DFT results

We ran PBE on a Ga-on-Hg substitution in HgCdSeTe in R3m (sublattice concentration 1/7) and found that its a-axis lattice constant is 4.553 angstrom, its c-axis length is 22.22 angstrom, its average bond length at the dopant site (4 nearest neighbors) is 2.632 angstrom and its volumetric strain based on volume per atom is -0.282 %.
We ran PBE+D3(BJ) on ordered In<sub>0.5</sub>Ga<sub>0.5</sub>S in R3m and found that its a-axis lattice constant is 3.724 angstrom, its c-axis length is 23.70 angstrom, its density ρ is 4.353 g/cm^3, its avg. NN distance r<sub>NN</sub> is 2.442 angstrom and its average interlayer spacing is 7.899 angstrom.
When Al substituting for Re in PbRe2O6 in R-3m (1 in 6) is calculated with PBE, the a-axis lattice constant is 10.47 angstrom, the c-axis length is 11.26 angstrom, the average bond length at the dopant site (6 nearest neighbors) is 1.923 angstrom and the volumetric strain based on volume per atom is -2.582 %.
When a Zn-on-Au substitution (site 2 of 3) in Sn<sub>6</sub>CuAu<sub>5</sub> in R-3 (Zn doping level: 10%) is calculated with PBE, the a-axis lattice constant is 7.631 angstrom, the c-axis length is 16.44 angstrom, the average bond length at the dopant site (8 nearest neighbors) is 2.841 angstrom and the volumetric strain based on volume per atom is -0.426 %.
We ran PBEsol on a S-on-N substitution in sinoite (Si<sub>2</sub>N<sub>2</sub>O) (sublattice concentration 1/12) and found that its a-axis lattice constant is 9.152 angstrom, its b-axis length is 5.495 angstrom, its c-axis length is 4.899 angstrom, its average bond length at the dopant site (3 nearest neighbors) is 2.229 angstrom and its volumetric strain based on volume per atom is 2.577 %.
When AgNO<sub>2</sub> in Imm2 is calculated with r2SCAN+D3(BJ), the a-axis lattice constant is 3.202 angstrom, the b-axis length is 6.358 angstrom, the c-axis length is 5.120 angstrom, the density ρ is 4.902 g/cm^3, the avg. NN distance r<sub>NN</sub> is 1.503 angstrom and the average interlayer spacing is 3.179 angstrom. Experimentally, it has a = 3.528, b = 6.172, c = 5.181 Å (diffraction, on the paper's own axes) and a density of 4.453 g/cm³ (orthorhombic, 299 K).
We ran PBEsol on Ge4Si3 in R3m and found that its a-axis lattice constant is 3.932 angstrom and its c-axis length is 67.38 angstrom.
When a Fe-on-Re substitution in ReThB<sub>4</sub> in Cmmm (sublattice concentration 1/4) is calculated with r2SCAN, the a-axis lattice constant is 7.460 angstrom, the b-axis length is 9.568 angstrom, the c-axis length is 3.725 angstrom, the average bond length at the dopant site (11 nearest neighbors) is 2.432 angstrom and the volumetric strain based on volume per atom is -0.664 %.
When InAl<sub>5</sub>P<sub>3</sub>As<sub>3</sub> in Cm is calculated with PBEsol, the a-axis lattice constant is 6.899 angstrom, the b-axis length is 11.95 angstrom, the c-axis length is 6.911 angstrom and the conventional unit cell angle β is 109.4 degrees.
We ran PBEsol on ordered Zr<sub>0.5</sub>Ti<sub>0.5</sub>O<sub>2</sub> in I-4m2 and found that its a-axis lattice constant is 3.884 angstrom, its c-axis length is 10.13 angstrom, its density ρ is 4.412 g/cm^3, its avg. NN distance r<sub>NN</sub> is 1.978 angstrom and its shortest nearest-neighbor distance is 1.963 angstrom. As measured, Zr0.5Ti0.5O2 (orthorhombic, Pbcn) has a density of 5.06 g/cm³.
We ran PBEsol on B<sub>3</sub>N<sub>2</sub>P in P3m1 and found that its a-axis lattice constant is 2.763 angstrom, its c-axis length is 6.936 angstrom, its density ρ is 3.310 g/cm^3, its avg. NN distance r<sub>NN</sub> is 1.620 angstrom and its shortest nearest-neighbor distance is 1.558 angstrom.
We ran PBEsol on a S-on-Te substitution (site 2 of 6) in a sheet of InBi<sub>2</sub>SbTe<sub>6</sub> (sublattice concentration 1/12) and found that its a-axis lattice constant is 4.240 angstrom, its b-axis length is 7.338 angstrom, its thickness excluding van der Waals radii is 7.445 angstrom, its average bond length at the dopant site (3 nearest neighbors) is 2.657 angstrom and its change in the in-plane area per atom is -1.403 %.
When Al substituting for Sn in ZnSnSb2 in I-42d (12.5% Al) is calculated with LDA, the a-axis lattice constant is 6.184 angstrom, the c-axis length is 12.47 angstrom, the average bond length at the dopant site (4 nearest neighbors) is 2.660 angstrom and the volumetric strain based on volume per atom is -1.394 %.
We ran PBE on alpha-cristobalite SiO<sub>2</sub> in P4<sub>1</sub>2<sub>1</sub>2 and found that its a-axis lattice constant is 5.074 angstrom and its c-axis length is 7.074 angstrom. In the lab, it shows a = 4.973, c = 6.95 Å (low-cristobalite, X-ray diffraction).
We ran PBEsol on rock-salt ZrN and found that its a-axis lattice constant is 4.551 angstrom, its density ρ is 7.413 g/cm^3, its avg. NN distance r<sub>NN</sub> is 2.276 angstrom and its shortest nearest-neighbor distance is 2.276 angstrom. In experiments on it, a = 4.57 Å (face-centred cubic, powder, X-ray diffraction) and the density is 7290 kg/m³ (theoretical pore-free density).
When Ga2AlPAs2 in P3m1 is calculated with PBE, the a-axis lattice constant is 4.006 angstrom and the c-axis length is 9.803 angstrom.